Simulation summary

According to HLE16, Al6P4SbAs (C222, No. 21) has a directionally averaged hole effective mass (harmonic mean) of 0.374 m_0. At the SCAN level, KReBr6 (R-3, No. 148) shows a total magnetic moment per atom of 0.25 μ_B/atom. According to r2SCAN, AgCuHgSnTe4 (I-4, No. 82) (-1.5% uniaxial strain along [100]) has an energy difference ΔE with respect to the unstrained lattice of 0.662 meV/atom and a uniaxial stress (+ tensile, − compressive) of -0.420 GPa. At the MACE-MPA-0 (machine-learned potential) level, GaBiS4 (Cmmm) shows a lowest q = 0 optical phonon frequency ν_opt (minus sign if imaginary) of -59.17 1/cm. At the r²SCAN+D3(BJ) level, Cd3SbBr3 (Pm, No. 6) shows a calculated band gap of 1.09 eV. At the rVV10 level, C4H9As7 (P21/m, No. 11) shows a crystal density of 3.064 g/cm³, a mean nearest-neighbor separation of 1.490 Å, a cell length a of 9.565 Å, a cell length b of 5.878 Å, a c-axis length of 11.22 Å and a β (conventional cell) of 92.95 deg. According to r2SCAN, PtSn4 (Ccce, No. 68) (+0.5% uniaxial strain along [100]) (remark: doubtful: the k-mesh, or the interpolation on it, may be too coarse) has a cell length a of 6.493 Å, a cell length b of 11.44 Å and a c-axis length of 6.451 Å. Measurements on PtSn4 (Ccce) find a = 6.426, b = 11.381, c = 6.397 Å (diffraction, on the paper's own axes). According to r2SCAN, Sc2CS (P-4m2, No. 115) has a crystal density of 2.815 g/cm³, a mean nearest-neighbor separation of 2.268 Å, a cell length a of 3.690 Å, a c-axis length of 5.804 Å and an average of the 2 shortest interatomic distances from the Sc site of 2.177 Å. According to r2SCAN, La2YBiO4Te2 (Amm2) (-1% uniaxial strain along [010]) (remark: doubtful: the result may have an error that comes from the set-up or the analysis) has an effective mass of electrons of 1.19 m_0. At the EAM (force field) level, FeNi5 (Cmmm, No. 65) shows a volume of 11.0 Å^3/atom. At the r2SCAN level, SrRu2O6 (P-31m, No. 162) shows a modulus of rigidity (Hill average) of 39.45 GPa, a Hill Young's modulus E_H of 105.1 GPa, a C11 of 228.6 GPa, a C12 of 145.9 GPa, a C13 of 60.58 GPa and a C33 of 94.37 GPa. At the HSE06 level, SrZnO2 (R-3m, No. 166) shows an effective mass of electrons of 0.53 m_0.